Computed values

[GLLB-SC] ilmenite-type MgGeO3 (R-3), at 8 GPa: calculated Eg^dir = 7.215 eV; vs measured: MgGeO3 (Pbca) at ambient pressure: optical gap = 5.68 eV (polycrystal, 295 K, diffuse reflectance)